Computed values

Formula  Space group  Case  lab value  Theory  Result
BiIn2Te3  P-3m1  -  -  r2SCAN+rVV10, from the optical spectrum  free-carrier plasma energy 4.24 eV
Mn3Fe(001) surface  Immm  -  -  DFT (r2SCAN)  surface formation energy 2.1 J/m2
CaIrSn  Pnma  -  -  r2SCAN+rVV10  ħω_p,a 3.66 eV; intraband plasma frequency for b-axis polarisation 4.87 eV; plasma frequency along the c axis 3.24 eV; largest principal plasma frequency 4.87 eV
Zn3BeS4  I-42m  temperature: 300  -  hybrid DFT (HSE06)  largest principal value of the lattice thermal conductivity tensor at 300 K (HSE06, phonon BTE) 19.65 W/(m·K); κL,avg (300 K, isotopically pure, BTE, HSE06) 19.80 W/(m·K); Γ_4ph/Γ_total of heat-carrying modes (300 K, BTE, HSE06) 9.2 %; MFP below which phonons contribute 50% of κ_lat at 300 K (HSE06, BTE) 231.1 nm; lattice contribution to the a-axis thermal conductivity at 300 K (HSE06 + BTE) 18.10 W/(m·K); κph,b (300 K, HSE06 BTE) 18.10 W/(m·K)
chalcopyrite CuGaS2  I-42d  temperature: 300  thermal conductivity = 9.3 W/(m K) (295 K)  DFT (r2SCAN)  lattice thermal conductivity along the c axis at 300 K (BTE, r2SCAN) 12.00 W/(m·K)
AgCd2InS4  Pmn21  temperature: 300  -  hybrid DFT (HSE06)  κL along c at 300 K (HSE06, phonon BTE) 3.84 W/(m·K)
MgZr8  Cmcm  spin-orbit: if heavy  -  linear response in r2SCAN  electron-phonon coupling constant λ 0.57
MgFe2Mo2O8Cl2  C2/m  -  -  DFT (r2SCAN)  rigidity modulus 23 GPa; elastic modulus (E) 61 GPa